{"compound": "AuRh", "space_group": "P-6m2", "system": "fixed IrRh cell", "method": "r2SCAN+SOC", "magnetization M [μB/atom]": 0.36}
{"compound": "TaCo4Al5", "space_group": "P4/mmm", "method": "GGA-PBEsol", "calculated energy gap [eV]": 0.00}
{"compound": "V5Pb", "space_group": "Cmmm", "method": "r²SCAN", "volume [Å³/atom]": 14.8}
{"compound": "BaNaO6ScW", "space_group": "F-43m", "method": "BLYP", "remark": "doubtful: it includes the strain energy of another functional's geometry", "formation enthalpy [eV atom⁻¹]": -2.80}
{"compound": "GeO8SiTi2", "space_group": "I-4m2", "system": "fixed Hf2SiGeO8 cell", "method": "GGA-PBEsol", "calculated energy gap [eV]": 2.27}
{"compound": "Pb2S2SeSn2Te", "space_group": "Pm", "system": "ε = +2.4% along [100], all other strain components zero", "method": "GW (G₀W₀@PBEsol)", "calculated minimum direct energy gap [eV]": 1.349}
{"compound": "Br3ClKRbTl2", "space_group": "Pm", "method": "GGA-PBEsol", "K_0 [GPa]": 18}
{"compound": "SeSn3Te2", "space_group": "C2/m", "method": "HISS", "volume [Å³/atom]": 31.2}
{"compound": "Ag2SeI4", "space_group": "I4/m", "method": "r2SCANh", "calculated energy gap [eV]": 2.28}
{"compound": "Al4TaY", "space_group": "F-43m", "method": "PET-MAD-S 1.6 (machine-learned potential)", "formation enthalpy [eV atom⁻¹]": -0.35}
{"compound": "YAP (AlO3Y)", "system": "P = 3 GPa", "lab value": "AlO3Y (P63/mmc) at ambient pressure: volume = 12.34 Å³/atom (diffraction)", "method": "PET-OMat-S (machine-learned potential)", "volume [Å³/atom]": 10.3}
{"compound": "RbCdBiI6", "space_group": "P312", "system": "at 6 GPa", "method": "LDA", "volume [Å³/atom]": 34.9}
{"compound": "AlPt2Rh", "space_group": "P4/mmm", "method": "GGA-PBEsol", "min. optical phonon freq. at Γ (imag. as negative) [cm^-1]": 98.71}
{"compound": "CsHgLiSe2", "space_group": "I-4m2", "method": "GGA-PBEsol", "min. optical phonon freq. at Γ (imag. as negative) [cm^-1]": 46.00}
{"compound": "InLaY2", "space_group": "Pmm2", "method": "r²SCAN", "volume [Å³/atom]": 31.0}
{"compound": "Ag4Ga2ScZr", "space_group": "P-6m2", "system": "fixed ScZrPd4Ga2 cell", "method": "LDA", "N(E) within ~0.2 eV of E_F [states/eV per atom]": 0.461}
{"compound": "AlCo2Fe", "space_group": "Fm-3m", "system": "biaxially strained by -1% in the (001) plane", "method": "EAM (force field)", "volume [Å³/atom]": 12.1}
{"compound": "Al2As3Ga2Sb", "space_group": "C2", "system": "-3% equibiaxial strain in (001), other strain components zero", "method": "HSE06", "calculated minimum direct energy gap [eV]": 1.542, "ΔE vs. the undeformed cell [meV atom⁻¹]": 24.00, "mean in-plane normal stress in the tension-positive convention [GPa]": -5.589}
{"compound": "Ba4I4SSe3", "space_group": "C2", "method": "r²SCAN", "m_h* (harmonic average over directions) [m0]": 1.079, "maximum phonon frequency at Γ (simulation cell) [cm^-1]": 381.9, "E_mix (ref. BaSI and BaSeI, both C2/m) [meV atom⁻¹]": 4.455}
{"compound": "Hf4N3O", "space_group": "Cmmm", "method": "GGA-PBEsol", "Θ_D (elastic) [K]": 446.3}
{"compound": "RbBeCl3", "space_group": "Cmc21", "system": "+1.6% uniaxial strain along [001]", "method": "HISS", "calculated energy gap [eV]": 7.38}
{"compound": "PtTe2", "space_group": "P-3m1", "system": "strained +1.5% in shear between [1-100] and [11-20]", "method": "HSE06", "min. optical phonon freq. at Γ (imag. as negative) [cm^-1]": 114.0}
{"compound": "Cl6IrK2Li", "space_group": "I4/m", "method": "optB88-vdW", "remark": "doubtful: it includes the strain energy of another functional's geometry", "formation enthalpy [eV atom⁻¹]": -1.61}
{"compound": "BaSrMo2O8", "space_group": "Pm", "system": "-0.8% biaxial strain in the (100) plane", "method": "r²SCAN", "min. optical phonon freq. at Γ (imag. as negative) [cm^-1]": 46.01}
{"compound": "Ag3La4Zn", "space_group": "P4/mmm", "method": "HSE06", "K_0 [GPa]": 50}
{"compound": "GeK2MgSe4", "space_group": "I-42m", "method": "rev-vdW-DF2", "formation enthalpy [eV atom⁻¹]": -0.99}
{"compound": "AgInRuH6", "space_group": "P312", "method": "LDA", "remark": "doubtful: the gap is so narrow that the bands may be crossed or inverted", "calculated energy gap [eV]": 0.08}
{"compound": "AgCu2Mo", "space_group": "P4/mmm", "method": "GGA-PBEsol", "C13 [GPa]": 140.4, "C33 [GPa]": 222.4, "C44 [GPa]": 86.20, "directionally averaged bare plasma frequency [eV]": 6.111, "Drude ħω_p (ab-plane component) [eV]": 6.905, "unscreened plasma frequency along c [eV]": 4.081}
{"compound": "In2Al2AsP3", "space_group": "R3m", "method": "HSE06", "calculated minimum direct energy gap [eV]": 1.775}
{"compound": "Ge2Rh4Zn", "space_group": "P4/mmm", "method": "HSE06", "remark": "doubtful: it includes the strain energy of another functional's geometry", "formation enthalpy [eV atom⁻¹]": -0.69}
{"compound": "AlB4N5", "space_group": "I-4", "method": "GFN1-xTB (tight binding)", "remark": "without LO-TO splitting", "maximum zone-center phonon frequency (no LO-TO splitting) [cm^-1]": 936}
{"compound": "NbO3Rb", "space_group": "R3m", "system": "fixed KNbO3 cell", "method": "r2SCANh", "calculated energy gap [eV]": 3.28}